Formula & Space group & System & Functional & Remark & Result & expt. \\
\hline
PtGa2 intermetallic & I4/mmm, tetragonal & Ge substituting for Ga (GeGa), under -0.8% of biaxial strain in the (001) plane, 1 in 16 & MACE-MPA-0 (machine-learned potential) & - & energy of substitution 0.30 eV & - \\
europium indium cadmium antimonide (EuInCdSb2) & P3m1, trigonal & - & DFT (PBEsol) & - & atomic volume 29.2 A^3/atom & - \\
matlockite PbFCl & P4/nmm & (100) surface, 4.0 Å film & DFT-LDA & - & IP 7.12 eV & - \\
ordered ScIn0.5Ga0.5O3 & R3, rhombohedral & - & DFT (PBEsol) & doubtful: it includes the strain energy of another functional's geometry & energy relative to the composition-weighted average of ScInO3 and ScGaO3 in their R32 forms -1.893 meV atom⁻¹ & - \\
MoGeSi & I4mm, tetragonal & - & DFT (PBEsol) & - & enthalpy of formation -0.40 eV/atom & - \\
ordered Ba0.5Sr0.5ZrO3 & I4mm, tetragonal & - & MACE-MPA-0+D3(BJ) (machine-learned potential) & - & atomic volume 14.9 A^3/atom & - \\
In3Ga3P2As4 & C222, orthorhombic & - & DFT (PBEsol) & - & calculated bandgap 0.00 eV & - \\
HfTiGe2Si2 & C2 & - & PET-MAD-S 1.6 (machine-learned potential) & - & K0 116 GPa & - \\
indium aluminum gallium arsenide (InAl4GaAs6) & P3m1, trigonal & - & PET-MAD-S 1.6+D3(BJ) (machine-learned potential) & - & K0 68 GPa & - \\
PtSSe & C2/m, monoclinic & two-dimensional crystal, 1 layer & rev-vdW-DF2 & - & electron affinity 4.67 eV & - \\
L21 MnNi2In & - & - & SevenNet-l3i5 (machine-learned potential) & - & atomic volume 13.8 A^3/atom & volume 13.96 Å³/atom (diffraction) \\
(11-20)-oriented ordered Mg0.25Hg0.25Zn0.5S surface & P3m1, trigonal & 5.9 Å film & PET-OMat-S (machine-learned potential) & - & E_surf 0.35 J/m^2 & - \\